Simulation summary

germanium telluride, atomically thin sheet by r²SCAN => VBM depth below vacuum 4.33 eV
Co4InTl (P-6m2), at 6 GPa by AM05 => calculated electronic band gap 0.00 eV
Ca3SiS (P3m1, no. 156) by WC => cell volume per atom 27.3 Å³ per atom
Pb2SnTiO6 (R3m), +1.6% uniaxial strain along [0001] by GGA-PBE => mean transverse strain ε_trans -0.278 %
orthorhombic potassium niobate, shear strain of +4.5% between the [001] and [010] directions by r²SCAN => calculated minimum direct band gap 3.210 eV
Zn2InAlO5 (P63/mmc), +1% biaxial strain in the (0001) plane by WC => calculated minimum direct band gap 1.707 eV
CdAl2Se2Te2 (C2, no. 5) by SevenNet-0 (machine-learned potential) => frequency of the lowest Γ-point optical mode (negative values denote imaginary frequencies) 51.96 1/cm
antimony telluride, atomically thin sheet, biaxially strained in plane by -1% by PET-OMat-S (machine-learned potential) => strain energy per atom 1.353 meV atom⁻¹, mean in-plane 2D stress (positive = tensile) -0.665 N/m
SC16 gallium arsenide, P = 6 GPa by Tersoff (force field) => cell volume per atom 19.2 Å³ per atom; vs measured: GaAs (F-43m) at ambient pressure: volume 22.59 Å³/atom (diffraction)
silver subfluoride (Ag2F) by PET-OMat-S (machine-learned potential) => cell volume per atom 15.5 Å³ per atom; vs measured: volume 14.56 Å³/atom (diffraction)
Hf2CN (P4/mmm), +3% biaxial strain in the (100) plane by GGA-PBE (remark: doubtful) => strain energy per atom 35.96 meV atom⁻¹
Ga2NP (R-3m, no. 166), same cell size and shape as Al2NP by GGA-PBEsol => density of states within about 0.2 eV of the Fermi energy 0.249 states/eV per atom, mean Fermi speed 9.196 10⁵ m/s
PbCaHfZrO6 (F-43m, no. 216) by MACE-MPA-0 (machine-learned potential) => cell volume per atom 14.4 Å³ per atom
Sb2Se2Te, atomically thin sheet, biaxially strained in plane by +2.25% by revPBE+SOC (remark: doubtful) => VBM depth below vacuum 5.41 eV
Nb3CrC2 (Cm, no. 8) by PET-OMat-S (machine-learned potential) => bulk modulus B0 208 GPa
pyrite-type PtP2 (Pa-3), +3% biaxial strain in the (001) plane, other dimensions held by HSE06@PBE (remark: doubtful: the step to a band edge, which was taken from another method's bands, may not hold here) => calculated electronic band gap 1.36 eV
AuGaS2 (P3m1) by GGA-PBE => cell volume per atom 22.3 Å³ per atom
Mg3P2 (Pn-3m), +1.5% biaxial strain in the (111) plane, other dimensions held by GGA-PBE (remark: without LO-TO splitting) => top zone-centre optical mode 367 1/cm
SnTiN2 (R-3m, no. 166) by GGA-PBEsol => density of states within about 0.2 eV of the Fermi energy 0.177 states/eV per atom, mean Fermi speed 2.870 10⁵ m/s
GaScN2 (P-4m2) by PBE+D3(BJ) => cell volume per atom 12.9 Å³ per atom
NaCl-type indium monotelluride, (001)-plane biaxial strain: -1.2% by PET-OMat-S (machine-learned potential) (remark: without LO-TO splitting) => top zone-centre optical mode 81 1/cm
BaSrHf2O6 (P4/mmm, no. 123), uniaxial [110] strain of +1% by r²SCAN => cell volume per atom 14.2 Å³ per atom
SnTi2MoS8 (P3m1), on the lattice of SnHf2MoS8 by optB88-vdW => density of states within about 0.4 eV of the Fermi energy 0.357 states/eV per atom
Al2AsSb (R3m), +1% biaxial strain in the (11-20) plane by PBE0 => calculated electronic band gap 1.59 eV
TiMo (Pm-3m, no. 221) by r²SCAN => density of states within about 0.2 eV of the Fermi energy 1.718 states/eV per atom, mean Fermi speed 4.267 10⁵ m/s, total-energy difference E − E_Cmmm 65.13 meV atom⁻¹
IrPtSi2 (Pmc21, no. 26) by GGA-PBE => ρ_calc 12.34 g cm⁻³, average nearest-neighbor distance 2.420 Å, unit cell dimension a 3.572 Å, b 6.084 Å, lattice parameter c 5.491 Å, average distance from the Pt site to its 10 nearest neighbors 2.694 Å
In2Ga2SeTe3 (Pmm2), at 1.5 GPa by GGA-PBEsol => density of states within about 0.2 eV of the Fermi energy 0.391 states/eV per atom
Sn2TeSe (Pmc21) by rVV10 => cell volume per atom 31.7 Å³ per atom
In2NP (Pmc21, no. 26), +2% uniaxial deformation along [100], cell otherwise fixed by GGA-PBEsol => average nearest-neighbor distance 2.280 Å, minimum distance from In to its nearest neighbors 2.181 Å, longest In bond length in the first coordination shell 2.243 Å
HgMg2S3 (P63mc) by MACE-MPA-0 (machine-learned potential) => bulk modulus B0 54 GPa
K3FeCo2F9 (P63/mmc) by r²SCAN => total magnetic moment per atom 0.67 μB per atom
WHfS3Te (P3m1, no. 156), P = 0.5 GPa by r²SCAN+D3(BJ) => cell volume per atom 21.5 Å³ per atom